PBEsol predicts that hexagonal WSi2 [P6222] (+2% biaxial strain in the (10-10) plane) has a cell volume per atom of 13.7 A^3/atom. Experimentally, unstrained WSi2 (I4/mmm) has a volume of 13.48 Å³/atom (diffraction).
r2SCAN predicts that ordered PbHf$_{0.5}$Zr$_{0.5}$O$_{3}$ [R3, #146] has a static dielectric constant of 14.9.
PBEsol gives BaGa2SeSTe2 [Ama2] a bulk modulus B of 28 GPa.
SevenNet-0 (machine-learned potential) predicts that intermetallic CaInGa$_{2}$ [Cmcm, #63] has a bulk modulus B of 40 GPa.
PBEsol gives Sr2Bi2O7 [Imma] (-2.4% uniaxial strain along [001], other dimensions held) a frequency of the lowest Γ-point optical mode (negative values denote imaginary frequencies) of 39.57 cm⁻¹.
r2SCAN0 gives ordered HgS$_{0.25}$Se$_{0.75}$ [Cm, #8] a theoretical E$_{gap}$ of 0.58 eV.
r2SCAN gives intermetallic La$_{2}$CuAl$_{7}$ [P4mm, #99] a cell volume per atom of 20.4 A^3/atom.
PBEsol gives orthorhombic LaYO$_{3}$ [Pnma, #62] (under biaxial strain of -2.4% in the (001) plane) a cell volume per atom of 14.5 A^3/atom.
LDA gives the zinc gallium telluride ZnGa$_{2}$Te$_{4}$ [P-42m, #111] a cell volume per atom of 28.7 A^3/atom.
evGW0@r2SCAN gives the silver phosphide AgP$_{2}$ [P2$_{1}$/c, #14] ((100)-plane biaxial strain: +2%, cell clamped out of plane) a theoretical E$_{g}$^dir of 1.220 eV.
PET-OMAD-S (machine-learned potential) predicts that the aluminum arsenide AlAs [P4$_{2}$/mnm, #136] has a cell volume per atom of 24.0 A^3/atom. As measured, AlAs (F-43m) has a volume of 22.67 Å³/atom (diffraction).
SevenNet-0 (machine-learned potential) predicts that B$_{4}$N$_{2}$AsP [Pm, #6] (at p = 1.5 GPa) (remark: doubtful: it relaxed to a cell whose proportions differ from the given one's by over 8%; without LO-TO splitting) has a top zone-centre optical mode of 1077 cm⁻¹.
PBEsol predicts that Rb2Li2TeSe [Imma] (+2% uniaxial strain along [001]) (remark: without LO-TO splitting) has a top zone-centre optical mode of 341 cm⁻¹.
PET-OMAD-S (machine-learned potential) predicts that ordered Zr$_{0.25}$Ti$_{0.75}$ [Pm-3m, #221] has a cell volume per atom of 18.1 A^3/atom.
HSE06 predicts that the strontium aluminum gold sulfide SrAlAuS$_{3}$ [Cmcm, #63] has a ΔH$_{f}$ of -1.11 eV/atom.
PBEsol+SOC predicts that ordered PbGe$_{0.5}$Sn$_{0.5}$ [R-3m, #166] has a density of states within about 0.2 eV of the Fermi energy of 0.177 states/eV per atom.
GW (G0W0 from r2SCAN) predicts that ordered CdS$_{0.2}$Se$_{0.6}$Te$_{0.2}$ [R3m, #160] has a theoretical E$_{g}$^dir of 0.918 eV.
HSE06 predicts that Li$_{2}$HgSnSeTe$_{3}$ [Cm, #8] (+2.4% axial strain along [010] at fixed cross-section) (remark: without LO-TO splitting) has a top zone-centre optical mode of 326 cm⁻¹.
PET-MAD-S 1.6 (machine-learned potential) gives the hafnium zirconium tantalum nitride HfZr$_{4}$TaN$_{6}$ [P3m1, #156] a frequency of the lowest Γ-point optical mode (negative values denote imaginary frequencies) of 70.89 cm⁻¹.
r2SCAN gives orthorhombic B19 TiNi a density of states within about 0.4 eV of the Fermi energy of 0.914 states/eV per atom, a polarization-averaged intraband plasma energy of 4.193 eV and a directionally averaged resistivity–mean free path product of 10.42 10⁻¹⁶ Ω m².
r2SCAN+D3(BJ) gives In$_{2}$S$_{2}$Se [R-3m, #166] a ΔH$_{f}$ of -0.76 eV/atom.
PBEsol gives LaYTa2O8 [P2] (+2.4% biaxial strain in the (001) plane, other dimensions held) a frequency of the lowest Γ-point optical mode (negative values denote imaginary frequencies) of 65.69 cm⁻¹, an average electronic part of the relative permittivity of 4.670 and a long-wavelength index of refraction (isotropic average) of 2.161.
vdW-DF-cx predicts that the lanthanum palladium silicide LaPdSi [P-6m2, #187] (remark: doubtful: it relaxed to a cell whose proportions differ from the given one's by over 8%) has a density of states within about 0.2 eV of the Fermi energy of 0.752 states/eV per atom, a Fermi-surface average of v$_{F}$ of 3.662 10⁵ m/s, a polycrystalline shear modulus in the Voigt-Reuss-Hill approximation of 23.40 GPa, a VRH-averaged elastic modulus E of 64.39 GPa, an elastic stiffness constant C$_{11}$ of 154.5 GPa and an elastic stiffness constant C$_{12}$ of 95.28 GPa.
PBEsol gives Zn$_{3}$Cd$_{3}$SeTe$_{5}$ [P3m1, #156] (remark: without LO-TO splitting) a top zone-centre optical mode of 196 cm⁻¹.